DFT results

HSE06@PBE gives a sheet of Janus SnSSe in P3m1 (2 layers) a calculated band gap of 1.46 eV. When SnSSe (alloy, P-3m1) is measured, the band gap is 1.59 eV (nanostructure, diffuse reflectance).

LDA gives Cd₂PCl (11-20) in P3m1, no. 156 (d_slab = 6.4 Å) a calculated band gap of 1.00 eV.

GW (G₀W₀@PBE) gives MgZnSn₂O₆ in R3, no. 146 a calculated band gap of 3.21 eV.

HSE03 predicts that titanium dioxide (TiO₂) in P6₃/mmc, no. 194 has a calculated band gap of 4.67 eV. Experiment gives TiO2 (TiO2(B)) a band gap of 3.0 eV (n-type).

HSE06@PBE predicts that the (001) surface of ZrHfO4 in P2/c (7.9 Å film) has a calculated band gap of 5.44 eV.

WC gives thallium gallium telluride (TlGaTe₂) in I4/mcm, no. 140 (remark: doubtful: the gap is so narrow that the bands may be crossed or inverted) a calculated band gap of 0.11 eV. Experimentally, it has a band gap of 0.84 eV (thermal gap from electrical transport).

LDA gives OsRuAl₄ (110) in C2/m, no. 12 (d_slab = 11.8 Å) a calculated band gap of 0.00 eV.

HSE03 gives a two-dimensional structure of platinum disulfide (PtS₂) in P-3m1, no. 164 (1L) a calculated band gap of 2.51 eV. In the lab, PtS2 (1T layered, P-3m1) shows a band gap of 1.03 eV (few layers, film, 3.8 nm, 77 K, STS).

PBEsol predicts that the (111) surface of vacancy-ordered double perovskite Rb2SnBr6 in Fm-3m (6.4 Å film) has a calculated band gap of 1.67 eV.

PW91 gives Hf2N2O in I4/mmm a calculated band gap of 1.91 eV.

PBEsol gives Cu₃Mg₃P₄ in P-43m, no. 215 a calculated band gap of 0.00 eV.

HSE06 predicts that a two-dimensional structure of 3R-molybdenum disulfide in R3m, no. 160 (thickness of 4 layers) has a calculated band gap of 1.45 eV.

HSEsol predicts that CuInSeS in Cc has a calculated band gap of 0.94 eV. Measurements on CuInSeS (alloy, I-42d) find a band gap of 1.2 eV.

PBE+D4 gives ordered Cs₀.₅Rb₀.₅O in Imm2, no. 44 a calculated band gap of 1.76 eV.

LDA predicts that ScSn₃ (0001) in P6₃/mmc, no. 194 (d_slab = 8.4 Å) has a calculated band gap of 0.00 eV.

HSE06@PBE gives a (110)-oriented surface of potassium fluoride (KF) in Fm-3m, no. 225 (d_slab = 20.6 Å) a calculated band gap of 6.68 eV. In experiments on bulk KF (rocksalt, Fm-3m), the band gap is 10.7 eV.